Calculated properties

Task: estimate the LDA result for LuBiTi$_2$O$_6$ [P4/mmm].
Answer: lattice constant a 3.817 Å, lattice constant c 7.821 Å, density 8.389 g/cm³, mean distance to the nearest neighbour 2.057 Å, shortest distance from O to its first shell of neighbours 1.878 Å and longest distance from O to its first shell of neighbours 2.033 Å

Task: estimate the PBEsol result for AuCu2 [Fm-3m] (remark: doubtful: the cell is unstable against strain in DFT).
Answer: elastic constant C11 107.5 GPa, elastic constant C12 126.8 GPa and elastic constant C44 -12.59 GPa

Task: estimate the HSE06@PBE result for demicheleite-(Br) (BiSBr) (-3% (100) biaxial strain).
Answer: computed band gap 2.48 eV
Measurements on unstrained BiSBr (SbSI type, Pnma) find a band gap of 1.88 eV.

Task: estimate the PBE+D3(BJ) result for VPtS$_4$ [P2/m].
Answer: shortest distance from Pt to its first shell of neighbours 2.381 Å and longest distance from Pt to its first shell of neighbours 2.409 Å

Q: What does PBE give for CdZn$_3$S$_2$Te$_2$ [P-4m2]?
A: The lattice constant a is 4.187 Å, the lattice constant c is 11.84 Å, the density is 5.024 g/cm³, the mean distance to the nearest neighbour is 2.525 Å, the shortest distance from S to its first shell of neighbours is 2.420 Å and the longest distance from S to its first shell of neighbours is 2.431 Å.

Q: What does PBE give for Sn [Imma]?
A: The volume is 28.4 Å³/atom.
In the lab, Sn (I41/amd) shows a volume of 27.05 Å³/atom (diffraction).

Q: What does SCAN give for Si$_2$N$_2$O [Cmc2$_1$] (+2% strain along [100], no Poisson relaxation)?
A: The hole mass (harmonic mean over directions) is 1.984 m_e.

Q: What does LDA give for FeCo$_3$Pd$_2$ [P3m1]?
A: The magnetic moment is 1.33 μB/atom.

Task: estimate the PBE result for SrCoGe [P2$_1$2$_1$2$_1$].
Answer: magnetic moment 0.00 μB/atom

Q: What does HSE06@PBE give for WMoS$_3$Se [P3m1] (-1.2% uniaxial strain parallel to [0001])?
A: The computed band gap is 1.05 eV.

Task: estimate the PBEsol result for InGa$_2$Sb$_3$ [Imm2] (+1% (001) biaxial strain).
Answer: energy relative to the unstrained cell 1.218 meV/atom and mean in-plane stress, positive in tension 0.676 GPa

Q: What does PBE give for BAlN$_2$ [P-6m2]?
A: The density is 2.672 g/cm³, the mean distance to the nearest neighbour is 1.674 Å, the lattice constant a is 2.899 Å, the lattice constant c is 5.617 Å and the mean distance from the B site to its 5 nearest neighbours is 2.128 Å.

Task: estimate the PBEsol result for ilmenite-type CdTiO$_3$ ((0001) biaxial strain, ε$_∥$ = +2%, ε$_⊥$ = 0).
Answer: static dielectric constant 25.4
As measured, unstrained CdTiO3 (R-3) has a static permittivity of 27 (powder, in the basal plane, infrared reflectance).

Q: What does PBEsol give for CuZnO$_2$ [P3m1]?
A: The elastic constant C13 is 119.2 GPa, the elastic constant C33 is 217.4 GPa, the elastic constant C44 is 18.83 GPa, the largest spin moment on one atom is 0.189 μB, the Poisson's ratio (Hill average) is 0.416 and the longitudinal speed of sound in a polycrystal is 5.583 km/s.

Task: estimate the r2SCAN+D3(BJ) result for BiSbSeTe$_2$ [C2/m] ((100) biaxial strain, ε$_∥$ = +3%, ε$_⊥$ = 0) (remark: doubtful: the gap is so narrow that the bands may be crossed or inverted).
Answer: computed band gap 0.06 eV

Q: What does PET-MAD-S 1.6 (machine-learned potential) give for CuTe [F-43m]?
A: The shear modulus (Hill average) is 14.71 GPa, the Young's modulus (Hill average) is 40.98 GPa, the elastic constant C11 is 76.85 GPa, the elastic constant C12 is 57.27 GPa, the elastic constant C44 is 19.33 GPa and the Poisson's ratio (Hill average) is 0.393.

Q: What does SevenNet-0 (machine-learned potential) give for ZrTiS$_3$Se [P3m1] (remark: doubtful: it includes the strain energy of another functional's geometry)?
A: The formation energy is -1.33 eV/atom.

Task: estimate the LDA result for Na$_2$CO$_3$ [C2/m] (+1.5% (001) biaxial strain).
Answer: electron effective mass 0.62 m_e

Q: What does PBE+D3(BJ) give for SnSSe [P2$_1$/m] (+0.8% (100) biaxial strain)?
A: The longest distance from Sn to its first shell of neighbours is 2.727 Å and the strain normal to the (100) plane is -0.934 %.

Task: estimate the PET-OMat-S (machine-learned potential) result for V6AlSiC4 [P-6m2].
Answer: volume 10.8 Å³/atom

Task: estimate the HSE06 result for Sn3S2Se4 [P-3m1] (P-3m1 order with 17% unlike pairs).
Answer: computed smallest direct gap 1.756 eV

Task: estimate the r2SCAN result for EuGe2-type CaSi$_2$ (-2.25% (11-20) biaxial strain) (remark: doubtful).
Answer: energy relative to the unstrained cell 9.093 meV/atom

Task: estimate the HSE06 result for Sn$_3$SSe$_2$ [P-3m1].
Answer: computed smallest direct gap 0.346 eV

Q: What does MACE-MPA-0 (machine-learned potential) give for NaLiCo$_2$O$_4$ [P2/m]?
A: The lowest optical phonon at the zone centre (negative if imaginary) is 140.9 cm⁻¹.

Q: What does PBEsol give for AgCuS [Cmcm] (at 5 GPa) (remark: doubtful)?
A: The hole mass (harmonic mean over directions) is 0.341 m_e.

Q: What does PW91 give for cubic perovskite PbTiO$_3$?
A: The volume is 12.4 Å³/atom.
Experimentally, PbTiO3 (P4mm) has a volume of 12.66 Å³/atom (90 K, diffraction).

Q: What does PBEsol give for Be3Ti [R-3m] (+2.4% uniaxial strain along [11-20])?
A: The volume is 10.2 Å³/atom.

Task: estimate the PBEsol result for Zr$_3$Ge$_3$N$_8$ [R3] (-1% (0001) biaxial strain).
Answer: electron effective mass 1.84 m_e

Q: What does PBE give for Sc$_3$InN$_4$ [C2/m]?
A: The hole mass (harmonic mean over directions) is 0.510 m_e.

Q: What does PBEsol give for HfGeO$_4$ [Cmmm] ([001]–[100] shear strain: +3.6%)?
A: The energy relative to the unstrained cell is 7.306 meV/atom and the shear stress is 5.845 GPa.

Q: What does HSE06 give for AlB3P4 [P-43m]?
A: The computed band gap is 1.62 eV.

Task: estimate the PBE result for an isolated sheet of ScFeCl$_6$.
Answer: ionization potential 7.33 eV